Q: What does r2SCAN+U+rVV10 give for orthorhombic NaCrCl3 [C222_1]?
A: The largest site-resolved magnetic moment is 3.45 Bohr magnetons, the μ_0M_s is 0.00 T and the energetic preference for ferromagnetism over the lowest-lying alternative ordering is -50 meV per magnetic atom.

Q: What does optB86b-vdW give for orthorhombic SbSI (antimony sulfide iodide) [Pnma]?
A: The total magnetic moment per atom is 0.00 μB/atom.

Task: estimate the r2SCAN+U result for NaMnVO4 [Fdd2].
Answer: mean atomic volume 12.7 Å3/atom
In the lab, NaMnVO4 (Pnma) shows a volume of 12.49 Å³/atom (293 K, diffraction).

Q: What does TASK give for Pm2O3 [C2/m] (remark: 4f levels left out)?
A: The theoretical TASK lowest direct band gap minus fundamental band gap is 0.12 eV.

Task: estimate the DD-RSH-CAM with spin-orbit coupling result for hexagonal NaLiTe [P6_3mc].
Answer: theoretical DD-RSH-CAM direct–fundamental gap difference Eg,dir − Eg 0.00 eV

Task: estimate the r2SCAN meta-GGA result for orthorhombic LiLaMn5Ge4 [Cmmm] (remark: the magnetic order is undecided).
Answer: total magnetic moment per atom 0.00 μB/atom

Q: What does r2SCAN meta-GGA give for orthorhombic RbNaZrF6 [Cmcm]?
A: The E_form is -3.62 eV/atom.

Task: estimate the r2SCAN+D4 result for rhombohedral (PBr3)(P4O9) [R3m].
Answer: theoretical electronic band gap 3.75 eV

Task: estimate the r2SCAN+U result for rhombohedral Fe2CrRuO6 [R3].
Answer: theoretical electronic band gap 0.31 eV

Q: What does HSE06 hybrid DFT give for rhombohedral TlYS2 [R-3m]?
A: The theoretical Eg^dir is 3.27 eV.

Task: estimate the DFT (PBE) result for hexagonal LaCo2Ir3 [P6/mmm].
Answer: mean atomic volume 16.6 Å3/atom

Task: estimate the r2SCAN meta-GGA result for cubic KMoSn3 [Pm-3m].
Answer: density 5.48 g/cc, energy relative to competing phases 240 meV per atom, cohesion energy 3.17 eV/atom and total DOS at the Fermi energy 0.54 per eV per atom